According to DFT-LDA, RhCu₂Al [I4/mmm, #139] has a density of states within about 0.2 eV of the Fermi energy of 0.468 states/eV per atom and a Fermi-surface average of v_F of 5.845 10⁵ m/s.
According to r2SCAN+SOC, RuCu₃ [P6̄m2, #187] has a density of states within about 0.2 eV of the Fermi energy of 0.723 states/eV per atom.
According to DFT (r2SCAN), BaZnSbH [P3m1, #156] has an atomic volume of 24 Å³ per atom.
At the r2SCAN+D3(BJ) level, Ba₂SeH₂ [I4/mmm, #139] (+0.5% biaxial strain in the (100) plane) shows an atomic volume of 24 Å³ per atom.
At the PET-OMat-S (machine-learned potential) level, Mo₂WRu₃Ni₆ [C2/m, #12] (-3.6% biaxial strain in the (001) plane) shows a wavenumber of the lowest-lying optical phonon at the Brillouin zone centre (negative if imaginary) of 90.54 cm^-1.
According to TPSS, TiW₂ [Fd3̄m, #227] has an atomic volume of 17 Å³ per atom.
At the DFT (PBEsol) level, ordered Zn₀.₅Hg₀.₅Te [P3m1, #156] shows a ΔE_f of -0.2 eV per atom.
At the PET-OMAD-S+D3(BJ) (machine-learned potential) level, Mg2SeI2 [P-3m1] (remark: without LO-TO splitting) shows a highest phonon wavenumber at q = 0 (without LO–TO splitting) of 311 cm^-1.
At the mBEEF level, YNiSb [P63/mmc] shows a ΔE_f of -0.9 eV per atom.
According to PET-OMat-S (machine-learned potential), ordered Ge₀.₅Sn₀.₅S [C2/m, #12] has a Hill shear modulus of 28.77 GPa, an isotropic Young's modulus in the Voigt–Reuss–Hill (VRH) scheme of 72.08 GPa, a Poisson's ratio (Voigt–Reuss–Hill average) of 0.253, a speed of sound (longitudinal, polycrystalline) of 4.321 km s⁻¹, a polycrystalline transverse sound velocity of 2.486 km s⁻¹ and a θ_D^el of 290.0 K.
According to PET-MAD-S 1.6 (machine-learned potential), AgZn₂AlSe₂S₂ [Fmm2, #42] has a polycrystalline transverse sound velocity of 2.280 km s⁻¹ and a θ_D^el of 271.9 K.
According to vdW-DF2, Ti₂HfZn [I4/mmm, #139] has a density of states within about 0.2 eV of the Fermi energy of 1.057 states/eV per atom and a Fermi-surface average of v_F of 2.061 10⁵ m/s.
At the MACE-MPA-0 (machine-learned potential) level, WV₃N₄ [Pmm2, #25] shows a Hill shear modulus of 124.5 GPa, an isotropic Young's modulus in the Voigt–Reuss–Hill (VRH) scheme of 327.1 GPa, a Poisson's ratio (Voigt–Reuss–Hill average) of 0.313, a speed of sound (longitudinal, polycrystalline) of 7.145 km s⁻¹, a polycrystalline transverse sound velocity of 3.726 km s⁻¹ and a θ_D^el of 594.8 K.
At the SevenNet-0 (machine-learned potential) level, Ba₄Ag [Pm3̄m, #221] (remark: without LO-TO splitting) shows a highest phonon wavenumber at q = 0 (without LO–TO splitting) of 127 cm^-1.
According to DFT (PBEsol), V4SnO2Se [P-6m2] has a density of states within about 0.2 eV of the Fermi energy of 0.575 states/eV per atom, a Hill shear modulus of 47.43 GPa, an isotropic Young's modulus in the Voigt–Reuss–Hill (VRH) scheme of 129.8 GPa, an elastic stiffness c11 of 233.3 GPa, an elastic stiffness c12 of 189.6 GPa and an elastic stiffness c13 of 83.60 GPa.
At the DFT-LDA level, CsAgCl₂ [P4/nmm, #129] shows a ΔE_f of -1.4 eV per atom.
According to r2SCAN+SOC, B19 WIr [Pmma] has an atomic volume of 15 Å³ per atom. In the lab, it shows a volume of 14.78 Å³/atom (diffraction).
According to M11, Pb₂SbI [R3̄m, #166] has a computed VBM–CBM gap of 4.5 eV.
According to DFT (r2SCAN), Y₂NO [R3̄m, #166] has a ΔE_f of -2.6 eV per atom.
According to HISS, MnGa [P213] has a density of states within about 0.2 eV of the Fermi energy of 0.424 states/eV per atom, a spin polarization ratio near the Fermi energy of -42.87 % and a maximum site-projected spin moment of 4.353 μB.
At the DFT (r2SCAN) level, BaBi2S4 [Cmcm] shows an effective mass of electrons of 0.28 m₀.
According to DFT-LDA, ordered ZnS₀.₈Te₀.₂ [I4̄m2, #119] has a ΔE_f of -0.8 eV per atom.
According to DFT (PBEsol), ZrAuCuZn [F4̄3m, #216] has a density of states within about 0.2 eV of the Fermi energy of 0.354 states/eV per atom, a Fermi-surface average of v_F of 5.441 10⁵ m/s, a Hill shear modulus of 25.74 GPa, an isotropic Young's modulus in the Voigt–Reuss–Hill (VRH) scheme of 72.93 GPa, an elastic stiffness c11 of 159.9 GPa and an elastic stiffness c12 of 137.9 GPa.
According to PET-OMAD-S (machine-learned potential), MgHg₂ZnSe₄ [R3m, #160] has a ΔE_f of -0.5 eV per atom.